CuBa<sub>2</sub>LiSb<sub>2</sub> (#187); HSE06 hybrid DFT; CBM effective mass: 0.33 m_e
ordered Mg<sub>0.75</sub>Zn<sub>0.25</sub>S<sub>0.25</sub>Te<sub>0.75</sub> (#160); r2SCAN+D3(BJ)-ATM; lowest ω<sub>opt</sub>(Γ) (< 0 if imaginary): 60.13 cm-1; mean electronic dielectric constant ε<sub>∞</sub>: 5.326; long-wavelength refractive index n<sub>∞</sub> averaged over polarisation directions: 2.308; signed birefringence (n<sub>ε</sub> − n<sub>ω</sub>): -0.037
BaCe2Se3 (P-3m1); HSE06 hybrid DFT (remark: doubtful); cell volume per atom: 30.0 A^3/atom
Nb6Ga2C (P4/mmm); r2SCAN meta-GGA; lowest ω<sub>opt</sub>(Γ) (< 0 if imaginary): 130.6 cm-1
Ag2Ga2TeSe3 (C2); HSE06 hybrid DFT; computed VBM–CBM gap: 1.32 eV
Al<sub>4</sub>NiPtRh<sub>2</sub> (#166), shear strain of +4.5% between the [1-100] and [0001] directions; MACE-MPA-0 (machine-learned potential) (remark: without LO-TO splitting); highest Γ-point phonon frequency: 320 cm-1
Be2Pb2P3Sb (C2); r2SCAN meta-GGA; density of electronic states g(E) within roughly 0.2 eV on either side of the Fermi level: 0.045 states/eV per atom
Co<sub>3</sub>Ru (#166); SevenNet-l3i5 (machine-learned potential); formation enthalpy: 0.12 eV per atom
YGe<sub>2</sub>TaO<sub>8</sub> (#119), using the ScGe<sub>2</sub>TaO<sub>8</sub> cell parameters; DD-r2SCANH+SOC; computed lowest direct band-gap energy E<sub>dir</sub>: 6.731 eV
Zn<sub>2</sub>AuMg (#139); PET-MAD-S 1.6 (machine-learned potential); G<sub>VRH</sub>: 23.25 GPa; polycrystalline Young's modulus (Hill): 63.59 GPa; c<sub>11</sub>: 114.5 GPa; c<sub>12</sub>: 83.96 GPa; c<sub>13</sub>: 64.62 GPa; c<sub>33</sub>: 85.68 GPa
LiAg (R-3m); DFT-LDA; bulk resistivity × MFP, basal plane: 8.154 10⁻¹⁶ Ω m²; product of resistivity and electron mean free path along the c direction: 11.54 10⁻¹⁶ Ω m²
InCu<sub>4</sub>Au (#156); PET-OMAD-S (machine-learned potential); formation enthalpy: 0.16 eV per atom
AgScMg<sub>4</sub> (#123); AM05; lowest ω<sub>opt</sub>(Γ) (< 0 if imaginary): 83.64 cm-1
Ni<sub>4</sub>CoZr (#216), external pressure of 2.5 GPa; GGA-PBEsol (remark: without LO-TO splitting); highest Γ-point phonon frequency: 421 cm-1
Sn<sub>2</sub>AgIn<sub>2</sub> (#156); PET-OMat-S (machine-learned potential) (remark: doubtful: it relaxed to a cell whose proportions differ from the given one's by over 8%); cell volume per atom: 27.8 A^3/atom
SnGaCu (#129); PET-MAD-S 1.6 (machine-learned potential); incompressibility: 73 GPa
tetragonal perovskite TiPbO<sub>3</sub>, biaxial ε<sub>∥</sub> = +1%, (110) plane; GGA-PBEsol; cell volume per atom: 12.9 A^3/atom [experimental value: unstrained TiPbO3 (P4mm): volume = 12.63 Å³/atom (diffraction)]
Al<sub>5</sub>GaSbAs<sub>5</sub> (#156), biaxial ε<sub>∥</sub> = -1.5%, (0001) plane; r2SCAN meta-GGA; strain energy: 5.667 meV atom⁻¹; half-trace of the in-plane stress tensor (compression negative): -2.591 GPa
ordered PbZr<sub>0.5</sub>Ti<sub>0.5</sub>O<sub>3</sub> (#8), under biaxial strain of -4.5% in the (010) plane, other dimensions fixed; r2SCAN meta-GGA; strain energy: 56.99 meV atom⁻¹; half-trace of the in-plane stress tensor (compression negative): -16.53 GPa
Mn<sub>4</sub>ZnS<sub>2</sub>Te<sub>3</sub> (#160); DFT-LDA; formation enthalpy: 0.02 eV per atom
VHfS<sub>2</sub>Se<sub>2</sub> (#12); r2SCAN+rVV10; cell volume per atom: 21.4 A^3/atom
CdNi<sub>2</sub>Sr (#166); HSE06 hybrid DFT; incompressibility: 56 GPa
W<sub>2</sub>TaN<sub>3</sub> (#123); WC; density of electronic states g(E) within roughly 0.2 eV on either side of the Fermi level: 0.234 states/eV per atom; G<sub>VRH</sub>: 212.7 GPa; polycrystalline Young's modulus (Hill): 530.8 GPa; c<sub>11</sub>: 765.8 GPa; c<sub>12</sub>: 123.2 GPa; c<sub>13</sub>: 151.2 GPa
ordered Ga<sub>0.5</sub>Al<sub>1.5</sub>NAs (#156); HSE06 hybrid DFT; cell volume per atom: 16.2 A^3/atom